Relaxed structures from a DFT study of Sr on Ca's site in CaF2 (Fm-3m)

They can include metastable forms and reference structures, such as a clean host or a free molecule. Learned potentials proposed many of the starting structures, and made any amorphous part.

A periodic cell (Ca19F40Sr), relaxed in r2SCAN:
60
Lattice="-2.7192 5.4383 8.1575 8.1575 5.4383 2.7192 -8.1575 5.4383 -2.7192" pbc="T T T"
F -6.749 6.848 -1.308
Sr 0.002 0 0
Ca -2.736 2.738 -0.002
Ca -5.429 5.44 0.022
Ca 0.003 5.439 0.001
Ca -2.735 8.14 0
F -4.08 4.082 1.358
F -1.36 4.088 1.355
F 1.355 4.089 1.362
F 4.071 4.083 1.361
F -6.8 6.798 1.377
F -4.079 6.796 1.359
F -1.36 6.791 1.355
F 1.354 6.792 1.362
F 4.072 6.794 1.361
F -4.095 9.518 1.357
F -1.41 9.469 1.408
F 1.408 9.469 1.412
Ca 0.001 2.738 2.736
Ca -2.715 5.438 2.717
Ca 2.718 5.44 2.715
Ca 0 8.139 2.736
Ca -5.439 8.159 2.718
Ca -2.739 10.876 2.728
F -9.463 9.468 4.033
F -1.359 4.084 4.07
F 1.359 4.083 4.081
F -4.075 6.799 4.063
F -1.36 6.794 4.071
F 1.359 6.796 4.082
F 4.064 6.799 4.077
F 6.748 6.849 4.127
F -6.78 9.517 4.083
F -4.077 9.52 4.077
F -1.358 9.523 4.087
F 1.357 9.517 4.096
F -4.077 12.235 4.079
F -1.358 12.232 4.087
Ca 0.021 5.439 5.431
Ca -2.716 8.178 5.424
Ca 2.72 8.159 5.438
Ca -5.435 10.876 5.443
Ca -0.003 10.878 5.442
Ca -2.714 13.579 5.423
F -4.126 6.848 6.747
F -1.307 6.848 6.75
F 1.377 6.8 6.802
F -6.79 9.523 6.798
F -4.072 9.527 6.798
F -1.356 9.526 6.803
F 1.362 9.519 6.8
F 4.083 9.517 6.783
F -6.788 12.232 6.797
F -4.072 12.229 6.797
F -1.357 12.229 6.804
F 1.363 12.235 6.8
Ca 2.711 10.877 8.139
Ca 0.016 8.177 8.16
Ca 0.017 13.577 8.161
F 4.032 9.468 9.466

A periodic cell (Ca38F78Sr), relaxed in r2SCAN:
117
Lattice="-8.1575 5.4383 8.1575 -8.1575 -8.1575 5.4383 8.1575 5.4383 8.1575" pbc="T T T"
Sr -0.002 0.001 0.002
F -1.407 -1.406 1.406
Ca -2.737 0.002 2.743
F -4.073 -4.074 4.077
F -4.087 -1.359 4.087
F -1.357 -1.357 4.09
F -4.086 1.361 4.083
F -1.358 1.36 4.095
F 1.361 1.357 4.091
Ca -5.417 -5.42 5.44
Ca -2.715 -2.713 5.44
Ca -5.444 -0.001 5.443
Ca -0.001 0.001 5.446
Ca -2.717 2.718 5.44
Ca 2.718 2.72 5.442
F -6.754 -6.754 6.847
F -6.799 -4.07 6.794
F -4.074 -4.07 6.8
F -6.801 -1.36 6.799
F -4.079 -1.359 6.796
F -1.358 -1.36 6.8
F -6.801 1.35 6.801
F -4.075 1.352 6.798
F -1.36 1.361 6.802
F 1.36 1.36 6.804
F -6.753 4.034 6.754
F -4.065 4.08 6.798
F -1.356 4.079 6.798
F 1.356 4.079 6.796
F 4.066 4.08 6.802
Ca -8.16 -5.42 8.178
Ca -5.443 -2.717 8.154
Ca -8.158 -0.008 8.16
Ca -2.715 -0.004 8.156
Ca -5.417 2.701 8.158
Ca 0 2.723 8.153
Ca -2.712 5.438 8.159
Ca 2.71 5.439 8.157
F -9.516 -4.072 9.522
F -6.797 -4.074 9.523
F -4.085 -4.08 9.511
F -9.517 -1.364 9.521
F -6.797 -1.364 9.518
F -4.086 -1.358 9.51
F -1.359 -1.363 9.505
F -9.516 1.347 9.516
F -6.799 1.349 9.518
F -4.072 1.354 9.518
F -1.361 1.365 9.513
F 1.361 1.365 9.511
F -4.066 4.079 9.517
F -1.356 4.077 9.516
F 1.354 4.078 9.518
F 4.067 4.083 9.516
F -6.754 4.031 9.562
Ca -8.157 -2.716 10.882
Ca -2.742 -2.718 10.859
Ca -10.875 -0.003 10.879
Ca -5.441 -0.003 10.878
Ca 0 0.018 10.856
Ca -8.159 2.701 10.898
Ca -2.717 2.722 10.877
Ca 2.716 2.722 10.877
Ca -5.414 5.437 10.895
Ca -0.002 5.435 10.873
F -12.225 -1.364 12.238
F -9.513 -1.359 12.237
F -6.803 -1.358 12.239
F -4.092 -1.36 12.239
F -1.405 -1.312 12.192
F -9.519 1.354 12.244
F -6.797 1.355 12.242
F -4.086 1.365 12.238
F -1.359 1.371 12.236
F 1.357 1.371 12.239
F -6.799 4.083 12.248
F -4.072 4.077 12.246
F -1.361 4.083 12.237
F 1.358 4.083 12.234
F -4.073 6.799 12.244
F -1.361 6.792 12.231
F 1.358 6.792 12.233
Ca -8.158 -0.004 13.602
Ca -2.739 0.019 13.597
Ca -5.444 2.724 13.599
Ca -0.001 2.727 13.595
Ca -2.715 5.437 13.601
Ca -0.002 8.139 13.576
F -1.404 9.474 14.908
F -12.223 -1.36 14.953
F -9.515 -1.36 14.959
F -6.802 -1.36 14.957
F -4.093 -1.361 14.956
F -1.405 -1.315 15
F -9.518 1.359 14.951
F -6.798 1.358 14.953
F -4.084 1.367 14.956
F -1.357 1.371 14.954
F -6.8 4.079 14.955
F -4.079 4.078 14.959
F -1.357 4.079 14.956
F -4.084 6.79 14.956
F -1.359 6.788 14.961
Ca -10.876 0 16.313
Ca -5.441 0.001 16.314
Ca -8.157 2.718 16.309
Ca -2.714 2.72 16.312
Ca -5.444 5.432 16.315
Ca -2.739 8.139 16.315
F -9.519 1.362 17.663
F -6.8 1.359 17.662
F -4.072 1.358 17.671
F -6.801 4.076 17.665
F -4.071 4.079 17.667
F -4.085 6.793 17.677
Ca -5.42 2.719 19.012
F -6.752 4.126 20.349

A periodic cell (Ca19F40Sr), relaxed in HSE06:
60
Lattice="-2.7192 5.4383 8.1575 8.1575 5.4383 2.7192 -8.1575 5.4383 -2.7192" pbc="T T T"
F -6.749 6.848 -1.308
Sr 0.002 0 0
Ca -2.736 2.738 -0.002
Ca -5.429 5.44 0.022
Ca 0.003 5.439 0.001
Ca -2.735 8.14 0
F -4.08 4.082 1.358
F -1.36 4.088 1.355
F 1.355 4.089 1.362
F 4.071 4.083 1.361
F -6.8 6.798 1.377
F -4.079 6.796 1.359
F -1.36 6.791 1.355
F 1.354 6.792 1.362
F 4.072 6.794 1.361
F -4.095 9.518 1.357
F -1.41 9.469 1.408
F 1.408 9.469 1.412
Ca 0.001 2.738 2.736
Ca -2.715 5.438 2.717
Ca 2.718 5.44 2.715
Ca 0 8.139 2.736
Ca -5.439 8.159 2.718
Ca -2.739 10.876 2.728
F -9.463 9.468 4.033
F -1.359 4.084 4.07
F 1.359 4.083 4.081
F -4.075 6.799 4.063
F -1.36 6.794 4.071
F 1.359 6.796 4.082
F 4.064 6.799 4.077
F 6.748 6.849 4.127
F -6.78 9.517 4.083
F -4.077 9.52 4.077
F -1.358 9.523 4.087
F 1.357 9.517 4.096
F -4.077 12.235 4.079
F -1.358 12.232 4.087
Ca 0.021 5.439 5.431
Ca -2.716 8.178 5.424
Ca 2.72 8.159 5.438
Ca -5.435 10.876 5.443
Ca -0.003 10.878 5.442
Ca -2.714 13.579 5.423
F -4.126 6.848 6.747
F -1.307 6.848 6.75
F 1.377 6.8 6.802
F -6.79 9.523 6.798
F -4.072 9.527 6.798
F -1.356 9.526 6.803
F 1.362 9.519 6.8
F 4.083 9.517 6.783
F -6.788 12.232 6.797
F -4.072 12.229 6.797
F -1.357 12.229 6.804
F 1.363 12.235 6.8
Ca 2.711 10.877 8.139
Ca 0.016 8.177 8.16
Ca 0.017 13.577 8.161
F 4.032 9.468 9.466

A periodic cell (Ca19F40Sr, charge +1, net moment 1 μB), relaxed in HSE06 with forces of up to 0.18 eV/Å left:
60
Lattice="-2.7192 5.4383 8.1575 8.1575 5.4383 2.7192 -8.1575 5.4383 -2.7192" pbc="T T T"
F -4.458 6.8 -1.354
F -4.05 4.119 -1.331
F -6.397 6.809 -1.347
Ca -2.687 2.721 0
Ca -0.055 5.453 0.005
Ca -2.722 8.208 0.073
Ca -5.425 5.248 0.184
F 1.335 4.033 1.329
F -6.815 6.774 1.291
F -4.077 6.757 1.312
F -4.05 4.011 1.416
F -1.369 4.108 1.368
F -1.362 6.819 1.369
F 1.355 6.768 1.367
F -4.092 9.514 1.355
F -1.389 9.495 1.405
F 1.409 9.479 1.44
Ca -2.711 5.442 2.735
Ca 2.727 5.436 2.712
Ca -5.448 8.143 2.691
Ca -2.701 10.886 2.729
Ca -0.042 2.821 2.796
Ca 0.003 8.121 2.754
F -4.09 6.798 4.039
F -9.454 9.471 4.032
F -4.069 9.494 4.04
F -1.371 4.11 4.099
F 1.361 4.084 4.079
F -1.352 6.795 4.089
F 1.397 6.778 4.108
F 4.141 6.775 4.067
F 6.931 6.864 4.127
F -6.783 9.504 4.074
F -1.354 9.53 4.071
F 1.341 9.46 4.143
F -4.061 12.199 4.09
F -1.369 12.272 4.087
Ca 0.029 5.45 5.446
Ca -2.721 8.175 5.399
Sr -10.854 10.847 5.398
Ca -5.403 10.782 5.369
Ca -0.037 10.92 5.411
Ca -2.752 13.587 5.423
Ca 2.752 8.114 5.471
F -4.109 6.828 6.739
F 1.381 9.579 6.748
F -1.303 6.892 6.774
F -4.064 9.512 6.779
F 4.079 9.512 6.807
F -1.387 9.597 6.753
F -4.34 12.217 6.809
F 1.321 12.249 6.768
F -1.464 12.253 6.813
F 1.392 6.818 6.872
Ca 0.008 8.357 7.987
Ca 2.715 10.894 8.125
Ca 0.004 13.571 8.161
F 1.36 9.488 9.492
F 4.039 9.465 9.491
F 1.36 12.239 9.511

A periodic cell (Ca19F40Sr), relaxed in DD-RSH-CAM:
60
Lattice="-2.7192 5.4383 8.1575 8.1575 5.4383 2.7192 -8.1575 5.4383 -2.7192" pbc="T T T"
F -6.749 6.848 -1.308
Sr 0.002 0 0
Ca -2.736 2.738 -0.002
Ca -5.429 5.44 0.022
Ca 0.003 5.439 0.001
Ca -2.735 8.14 0
F -4.08 4.082 1.358
F -1.36 4.088 1.355
F 1.355 4.089 1.362
F 4.071 4.083 1.361
F -6.8 6.798 1.377
F -4.079 6.796 1.359
F -1.36 6.791 1.355
F 1.354 6.792 1.362
F 4.072 6.794 1.361
F -4.095 9.518 1.357
F -1.41 9.469 1.408
F 1.408 9.469 1.412
Ca 0.001 2.738 2.736
Ca -2.715 5.438 2.717
Ca 2.718 5.44 2.715
Ca 0 8.139 2.736
Ca -5.439 8.159 2.718
Ca -2.739 10.876 2.728
F -9.463 9.468 4.033
F -1.359 4.084 4.07
F 1.359 4.083 4.081
F -4.075 6.799 4.063
F -1.36 6.794 4.071
F 1.359 6.796 4.082
F 4.064 6.799 4.077
F 6.748 6.849 4.127
F -6.78 9.517 4.083
F -4.077 9.52 4.077
F -1.358 9.523 4.087
F 1.357 9.517 4.096
F -4.077 12.235 4.079
F -1.358 12.232 4.087
Ca 0.021 5.439 5.431
Ca -2.716 8.178 5.424
Ca 2.72 8.159 5.438
Ca -5.435 10.876 5.443
Ca -0.003 10.878 5.442
Ca -2.714 13.579 5.423
F -4.126 6.848 6.747
F -1.307 6.848 6.75
F 1.377 6.8 6.802
F -6.79 9.523 6.798
F -4.072 9.527 6.798
F -1.356 9.526 6.803
F 1.362 9.519 6.8
F 4.083 9.517 6.783
F -6.788 12.232 6.797
F -4.072 12.229 6.797
F -1.357 12.229 6.804
F 1.363 12.235 6.8
Ca 2.711 10.877 8.139
Ca 0.016 8.177 8.16
Ca 0.017 13.577 8.161
F 4.032 9.468 9.466

A periodic cell (Ca19F40Sr, charge +1, net moment 1 μB), relaxed in DD-RSH-CAM with forces of up to 0.11 eV/Å left:
60
Lattice="-2.7192 5.4383 8.1575 8.1575 5.4383 2.7192 -8.1575 5.4383 -2.7192" pbc="T T T"
F -6.363 6.794 -1.363
F -4.486 6.798 -1.358
F -4.048 4.122 -1.331
Ca -2.698 2.718 -0.004
Ca -0.052 5.459 0.002
Ca -2.705 8.221 0.078
Ca -5.437 5.257 0.175
F 1.326 4.039 1.327
F -6.823 6.77 1.299
F -4.073 6.76 1.303
F -4.058 4.013 1.415
F -1.376 4.112 1.362
F -1.361 6.823 1.37
F 1.354 6.766 1.37
F -4.092 9.514 1.356
F -1.382 9.504 1.409
F 1.404 9.47 1.439
Ca -2.714 5.442 2.733
Ca 2.729 5.436 2.709
Ca -5.446 8.136 2.689
Ca -2.702 10.888 2.726
Ca -0.042 2.819 2.792
Ca 0.005 8.117 2.756
F -4.09 6.793 4.035
F -9.447 9.481 4.038
F -4.066 9.494 4.038
F -1.371 4.109 4.097
F 1.363 4.08 4.077
F -1.353 6.793 4.085
F 1.394 6.773 4.11
F 4.135 6.774 4.07
F 6.914 6.868 4.126
F -6.776 9.503 4.07
F -1.354 9.533 4.071
F 1.339 9.459 4.143
F -4.058 12.199 4.089
F -1.369 12.272 4.09
Ca 0.033 5.449 5.443
Ca -2.721 8.172 5.393
Ca -5.395 10.777 5.365
Sr -10.847 10.858 5.407
Ca -0.037 10.919 5.419
Ca -2.748 13.592 5.43
Ca 2.748 8.113 5.471
F -4.103 6.83 6.743
F -1.307 6.892 6.762
F -4.062 9.51 6.777
F 4.077 9.507 6.811
F -1.387 9.595 6.754
F 1.379 9.578 6.757
F -4.343 12.216 6.812
F 1.322 12.249 6.77
F -1.462 12.258 6.814
F 1.396 6.819 6.872
Ca -0.003 8.35 7.997
Ca 2.717 10.895 8.132
Ca 0.007 13.567 8.164
F 1.362 9.483 9.493
F 4.052 9.474 9.499
F 1.358 12.236 9.509
